Simulation summary

SrO [P42/mnm] was studied in SevenNet-0 (machine-learned potential), where its V/N equals 23.2 A^3/atom. Measurements on SrO (Fm-3m) find a volume of 17.01 Å³/atom (diffraction).
ordered BaMg0.5Cd0.5ZnSe3 [C2/m] (-0.8% biaxial strain in the (010) plane) was studied in DD-RSH-CAM, where its calculated Eg (direct) equals 3.247 eV.
Within GGA-PBEsol, Pt5Cu [P-62m] is found to have a unit cell dimension a of 4.712 angstrom, a c lattice constant of 4.553 angstrom, a density of 19.70 g/cc and a mean nearest-neighbour distance of 2.721 angstrom.
Within GGA-PBEsol, AlHI [Immm] (remark: doubtful) is found to have an average electronic part of the relative permittivity of 11.47 and a directionally averaged long-wavelength refractive index of 3.386.
intermetallic CaScLi2Ga2 [P-3m1] (+4.5% biaxial strain in the (0001) plane, other dimensions held) was studied in r²SCAN, where its density of states within about 0.2 eV of the Fermi energy equals 0.596 states/eV per atom, its ΔE vs. the undeformed cell equals 29.46 meV/atom and its average in-plane normal stress (+ tensile, − compressive) equals 4.507 GPa.
Within r2SCAN+D3(BJ), the titanium gold chloride TiAuCl6 [P-1] (remark: without LO-TO splitting) is found to have a top zone-centre optical mode of 382 cm^-1.
intermetallic Mg2PdAg [Fm-3m] was studied in GGA-PBEsol, where its V/N equals 16.6 A^3/atom.
CsNaAg2Se2 [P-3m1] was studied in PET-OMAD-S (machine-learned potential), where its frequency of the lowest Γ-point optical mode (negative values denote imaginary frequencies) equals 46.46 cm^-1.